First-principles data

FeB-type TiSi (space group Pnma); PET-OMat-S (machine-learned potential); volume 15 Å³ per atom
orthorhombic MoGe2; PBE; volume 16 Å³ per atom; vs experiment: volume 15.65 Å³/atom (diffraction)
tetragonal Ge (space group I4_1/amd); PBEsol; volume 23 Å³ per atom; vs experiment: Ge (Fd-3m): volume 22.64 Å³/atom (298 K, diffraction)
face-centered cubic Ag; LDA; volume 16 Å³ per atom; vs experiment: volume 17.06 Å³/atom (diffraction)
Be3Te2S (space group Cc); PET-MAD-S 1.6 (machine-learned potential); volume 20 Å³ per atom
antiperovskite Ca3PbO (space group Pm-3m); MACE-MPA-0 (machine-learned potential); volume 24 Å³ per atom; vs experiment: volume 22.77 Å³/atom (diffraction)
orthorhombic ordered ZnSe0.5Te0.5 (space group Pmn2_1); PBEsol; volume 25 Å³ per atom
MgZnSe2 (space group P3m1); SevenNet-l3i5 (machine-learned potential); volume 25 Å³ per atom
sodalite-type MgO; MACE-MPA-0 (machine-learned potential); volume 15 Å³ per atom; vs experiment: MgO (Fm-3m): volume 9.33 Å³/atom (diffraction)
Al4As2PSb (space group Cm); PBE; volume 24 Å³ per atom
monoclinic SnSi5GeC5 (space group Pm); PET-MAD-S 1.6 (machine-learned potential); volume 13 Å³ per atom
KNO3-IV; MACE-MPA-0 (machine-learned potential) (remark: doubtful: it relaxed to a cell whose proportions differ from the given one's by over 8%); volume 17 Å³ per atom; vs experiment: volume 15.96 Å³/atom (298 K, diffraction)
tetragonal LiFeP (space group P4/nmm); SevenNet-0 (machine-learned potential); volume 14 Å³ per atom
monoclinic ordered W0.5Mo0.5O3 (space group Pm); rev-vdW-DF2; volume 13 Å³ per atom
rhombohedral CdInAlO4 (space group R3m); PBE; volume 13 Å³ per atom
Hf2NbTi2C5 (space group Imm2); PBE; volume 11 Å³ per atom
trigonal In2GaAl3P6 (space group P31m); PBE; volume 23 Å³ per atom
trigonal MoSTe (space group P-3m1); LDA; volume 20 Å³ per atom
trigonal NbW2 (space group P-3m1); LDA; volume 16 Å³ per atom
orthorhombic BaS2 (space group Cmmm); PET-MAD-S 1.6 (machine-learned potential); volume 30 Å³ per atom; vs experiment: BaS2 (C2/c): volume 29.04 Å³/atom (diffraction)
tetragonal LuVS4 (space group I4_1/amd); vdW-DF-C09; volume 23 Å³ per atom
rhombohedral Au3NbSe3S (space group R3m); PET-OMAD-S (machine-learned potential); volume 27 Å³ per atom
rhombohedral SbAs3 (space group R3m); PW91; volume 25 Å³ per atom
CuAgAl2S2Se2 (space group P1); PET-OMAD-S+D3(BJ) (machine-learned potential); volume 20 Å³ per atom